Computed values

When inverse spinel MgGa2O4 (space group Imma) is calculated with r²SCAN, the V/N is 10.1 Å^3/atom. When Cs2AuSb (space group No. 63) is calculated with r²SCAN, the V/N is 42.6 Å^3/atom. We ran r²SCAN on IrAsTe (space group No. 198) and found that its V/N is 19.9 Å^3/atom. When Li2SrP4O12 (space group C2) is calculated with HSE, the V/N is 13.6 Å^3/atom. When La2SnSe3 (space group P-4m2) is calculated with HSEsol, the V/N is 26.2 Å^3/atom. We ran r2SCAN+rVV10 on Mn3Se2S (space group No. 63) and found that its V/N is 18.6 Å^3/atom. We ran r²SCAN on BaAuAs (space group No. 194) and found that its V/N is 27.6 Å^3/atom. When Ba2Pt (space group No. 58) is calculated with GGA-PBE, the V/N is 43.9 Å^3/atom. We ran r2SCAN+D4 on CuSe2Br (space group No. 14) and found that its V/N is 25.4 Å^3/atom. When YIrSi (space group No. 198) is calculated with GGA-PBE, the V/N is 20.2 Å^3/atom. When ZnPt(CN)3 (space group No. 11) is calculated with r²SCAN, the V/N is 17.1 Å^3/atom. We ran HSEsol on GaTaO4 (space group Pc) and found that its V/N is 10.0 Å^3/atom. We ran r²SCAN on Ba2HfNbO6 (space group Fm-3m) and found that its V/N is 14.2 Å^3/atom. We ran r²SCAN on TmNi2Sn (space group No. 194) and found that its V/N is 16.9 Å^3/atom. We ran GGA-PBE on Li4SbO5 (space group P-1) and found that its V/N is 9.6 Å^3/atom. We ran r²SCAN on Mg5PbBi2 (space group No. 119) and found that its V/N is 29.5 Å^3/atom. When Tl2Ba2CuO6 (space group No. 139) is calculated with r²SCAN, the V/N is 16.0 Å^3/atom. Experimentally, Tl2Ba2CuO6 (Cmce) has a volume of 15.87 Å³/atom (diffraction). We ran r2SCAN+U on CsNiO2 (space group No. 227) and found that its V/N is 18.3 Å^3/atom. When K4BeAs2 (space group No. 166) is calculated with r²SCAN, the V/N is 34.3 Å^3/atom. When it is measured, the volume is 34.33 Å³/atom (diffraction). When Ra11VO13 (space group No. 6) is calculated with r2SCAN+U, the V/N is 22.1 Å^3/atom. We ran r²SCAN on LiF (space group No. 194) and found that its V/N is 8.0 Å^3/atom. When LiF (Fm-3m) is measured, the volume is 8.17 Å³/atom (diffraction). When Ba2HfS4 (space group No. 139) is calculated with r²SCAN, the V/N is 27.6 Å^3/atom. We ran r²SCAN on Y2Rh2In (space group No. 127) and found that its V/N is 21.1 Å^3/atom. We ran GGA-PBE on PtBe2 (space group No. 139) and found that its V/N is 10.6 Å^3/atom. We ran GGA-PBE on Ba2GdBiO6 (space group No. 14) and found that its V/N is 16.6 Å^3/atom. We ran r²SCAN on ordered Hg0.75Cd0.25Te (space group No. 215) and found that its V/N is 35.4 Å^3/atom. When Bi3CoOs3O13 (space group Cm) is calculated with r²SCAN, the V/N is 13.0 Å^3/atom. When Ba2AgWO6 (space group I4/mmm) is calculated with r²SCAN, the V/N is 14.6 Å^3/atom. We ran r2SCAN0 on cubic perovskite CsCaCl3 (space group Pm-3m) and found that its V/N is 31.6 Å^3/atom. We ran r2SCANh on SrH2 (space group No. 194) and found that its V/N is 13.9 Å^3/atom. In experiments on SrH2 (Pnma), the volume is 14.93 Å³/atom (293 K, diffraction). We ran GGA-PBE on Nb3IrB4 (space group No. 47) and found that its V/N is 11.0 Å^3/atom. We ran r²SCAN on RuSi4P4 (space group C2) and found that its V/N is 16.8 Å^3/atom.